Simulation summary

Ra5ScO6 in C2/m, No. 12, (131) face
functional: DFT-r2SCAN
remark: perhaps lowered by a distortion
surface energy per unit area: 0.18 J/m²

La3Ni4Ga2 in C2/m, No. 12
functional: r²SCAN+rVV10
B0: 89 GPa

Cu8PdB8C31N32 in P1, No. 1
functional: DFT-r2SCAN
elastic shear modulus: 7 GPa
Young's modulus of elasticity: 22 GPa

GeP4Se8 in F-43m, No. 216
functional: r²SCAN+rVV10
net spin moment: 0.00 μB/atom

GaGeSbO6 in P4_2nm, No. 102
functional: DFT-HSE06
net spin moment: 0.00 μB/atom

MnFeCoNi in F-43m, No. 216
functional: DFT-r2SCAN
net spin moment: 2.40 μB/atom
experiment: MnFeCoNi (fcc, Fm-3m): saturation moment per atom = 0.19 μB (as-cast, not at 0 K)

Ho5Ni2Bi in I4/mcm, No. 140, (001) face
functional: DFT-r2SCAN
remark: on the Ho side of (001), C next to Ho, H to Ho and Ni
r2SCAN CH4* dissociation barrier: 0.86 eV
r²SCAN barrier height Eb for dissociative chemisorption of gaseous CH4: 0.765 eV
EFS(CH4 dissociation, adjacent fragments, r²SCAN): -0.77 eV
ETS(CH4 dissociation, r²SCAN): 0.77 eV

HfTi3N4 in Cmmm, No. 65
functional: DFT-r2SCAN
D_calc: 7.80 g/cc
formation energy with respect to competing phases: 31 meV per atom
atomisation energy per atom: 6.85 eV per atom
DOS(EF): 0.41 per eV per atom

InGeTe in R-3m, No. 166
functional: r²SCANh
calculated band gap Eg: 0.12 eV

Th(SeO3)(SeO4) in P21/c
functional: G0W0 with the Bethe-Salpeter equation (from r²SCAN)
calculated Eg^opt (G0W0+BSE): 6.09 eV
energy of the lowest-lying direct excitonic state at the G₀W₀+BSE level: 6.11 eV
calculated Eb of the optical-gap exciton: 1.28 eV

Heusler Pd2MnSn
functional: DFT-r2SCAN
D_calc: 9.84 g/cc
formation energy with respect to competing phases: -5 meV per atom
atomisation energy per atom: 4.20 eV per atom
DOS(EF): 0.38 per eV per atom

La3Ir2 in R-3, No. 148, dilute-limit Cd incorporation
functional: DFT-PBEsol
solution energy of Cd: -0.43 eV
solution enthalpy ΔH_sol of Cd at the solid solubility limit: -0.10 eV
V(cell with one Cd solute) − V(pristine cell): -1.3 Å^3
solute–vacancy binding energy of cadmium: 0.13 eV

ScTiP in Pnma, No. 62
functional: DFT-r2SCAN
elastic shear modulus: 87 GPa
Young's modulus of elasticity: 213 GPa

La3YO6 in R-3, No. 148
functional: G0W0 with the Bethe-Salpeter equation (from r²SCAN)
calculated Eg^opt (G0W0+BSE): 5.72 eV
energy of the lowest-lying direct excitonic state at the G₀W₀+BSE level: 5.74 eV
calculated Eb of the optical-gap exciton: 0.41 eV

Rb2CeTe3O12 in R-3m, (01-12) surface
functional: the study of adsorption in HSE06+D4 (starting from r²SCAN's structures)
OH adsorption energy (HSE06+D4): 1.741 eV

BaCu9Ge4 in I4/mcm
functional: DFT-r2SCAN
ΔHf: -0.16 eV per atom

CaHg2Se2S in Cmc2_1, No. 36
functional: r²SCAN+rVV10
D_calc: 5.90 g/cc
formation energy with respect to competing phases: 179 meV per atom
atomisation energy per atom: 2.85 eV per atom

LiCaBi in Pnma, No. 62, (210) face
functional: r²SCAN+rVV10
ionization potential: 4.22 eV

MgCdSe2 in P-4m2, No. 115
functional: a hybrid's calculation of manganese's light (HSE06 ΔSCF on r²SCAN+U's structure, scaled to measurement)
Eem(Mn²⁺): 2.171 eV

V6NiSi in Pm-3
functional: DFT-r2SCAN
net spin moment: 0.35 μB/atom

Bi7FeGa16S32 in I4, No. 79
functional: DFT-r2SCAN
maximum local magnetic moment: 3.30 μB
μ_0M_s: 0.03 T

Cd2AsBr in I-42d, No. 122
functional: DFT-HSE06
calculated minimum direct band gap: 1.46 eV
calculated band gap with SOC: 1.37 eV

rock-salt calcium telluride in Fm-3m, No. 225
functional: DFT-HSE06
ΔHf: -1.85 eV per atom
experiment: formation enthalpy = -272.1 kJ/mol

In3Se2 in R-3m
functional: r²SCAN+rVV10
net spin moment: 0.00 μB/atom